Simulation summary

* IrCo2 (space group C2/m): MACE-MPA-0 (machine-learned potential) compression modulus 245 GPa
* NbVTa2O10 (space group Amm2): PBE lattice parameter a 7.071 Å, unit-cell edge length b 7.111 Å, cell length c 9.330 Å, ρ_calc 4.713 g/cm³, mean nearest-neighbour (NN) spacing 1.826 Å, shortest center-to-vertex distance in the Ta coordination polyhedron 1.862 Å
* MoWNbSi6 (space group Fmm2): PET-MAD-S 1.6 (machine-learned potential) minimum optical phonon frequency ω_min at the Γ point (imaginary modes negative) 151.5 cm^-1
* CdInAlO4 (space group R3m), -1% uniaxial strain along [0001]: PBE+D3 (remark: doubtful: the differences between the cells may be largely numerical noise or rounding) hole effective mass (harmonic mean over directions) 3.069 m_0
* PtBi4 (space group P4/nbm), +1.8% shear strain between [110] and [001]: PET-OMat-S (machine-learned potential) E_strained − E_unstrained 0.222 meV per atom, shear stress τ 0.144 GPa
* alpha-BiF3: r2SCAN V/N 12 Å³ per atom; vs expt.: volume = 12.10 Å³/atom (295 K, diffraction)
* ReSSe (space group P63mc): PBE+D3(BJ) V/N 18 Å³ per atom
* FeCd2O6, 2D sheet: PBEsol (remark: doubtful) average nearest-neighbor distance at the 6-coordinate Cd site 2.210 Å